Calculated properties

Formula & Space group & Case & Method & Remark & Result & observed \\
\hline
L12 CrPt$_{3}$ & #221 & - & MACE-MPA-0 (machine-learned potential) & - & V/N 15.1 Å³/atom & volume 14.52 Å³/atom (diffraction) \\
CdHg$_{3}$Zn$_{2}$S$_{6}$ & #8 & neutral Cd antisite on the Zn site (Cd$_\text{Zn}$) (site 1 of 2), 36-atom cell & DFT (PBEsol) & - & calculated largest gap near E$_{F}$ 0.223 eV; calculated E$_{LUMO}$ − E$_{HOMO}$ 0.223 eV & - \\
α-PbO2-type SnO$_{2}$ & - & W atom occupying a Sn lattice site (W$_\text{Sn}$), 1 in 8 & mBEEF & - & total spin moment per cell 1.969 μB & - \\
Rb$_{2}$ZrCl$_{2}$I$_{4}$ & #12 & (001) surface, 19.2 Å film & hybrid DFT (HSE06) & - & calculated direct gap E$_{g}$,dir 2.974 eV & - \\
ordered Mg$_{0.5}$Zn$_{0.5}$TiPd$_{2}$ & #166 & neutral Pd antisite on the Mg site (Pd$_\text{Mg}$), 32-atom cell & DFT (LDA) & - & average DOS within approximately ±0.4 eV of the Fermi level 0.872 states/eV per atom & - \\
Hf$_{4}$MnRh$_{3}$ & #123 & (110) surface, 6.8 Å film & hybrid DFT (HSE06) & - & magnetization M 0.32 μB per atom & - \\
Ag2GeSeTe2 & Cm & Pb substituting for Ge, 1 in 6 & r²SCAN0 & - & calculated largest gap near E$_{F}$ 1.258 eV; calculated E$_{LUMO}$ − E$_{HOMO}$ 1.258 eV & - \\
YRhAu$_{2}$ & #119 & - & r²SCAN+D3(BJ) & - & average DOS within approximately ±0.4 eV of the Fermi level 0.393 states/eV per atom & - \\
TiF$_{3}$ & #221 & O atom occupying a F lattice site (O$_\text{F}$), 1 in 24 & hybrid DFT (HSE06) & - & average DOS within approximately ±0.4 eV of the Fermi level 0.101 states/eV per atom; near-E$_{F}$ spin polarization 100 %; total spin moment per cell 7 μB; largest on-site spin moment 0.791 μB & - \\
InAlNSb & #156 & neutral In vacancy (V$_\text{In}$), 36-atom cell, from the pure elements & DFT (PBEsol) & - & formation enthalpy 0.91 eV & - \\
CoAl$_{2}$TeO$_{8}$ & #65 & - & DFT (r2SCAN) & - & largest on-site spin moment 0.655 μB & - \\
BaPtZn$_{3}$ & #107 & (100) surface, 4.4 Å film & DFT (PBEsol) & doubtful: the cells may differ in a second way, such as a distortion that only some of them made, so their differences needn't come from the stated change & E$_{surf}$ 0.77 J/m^2 & - \\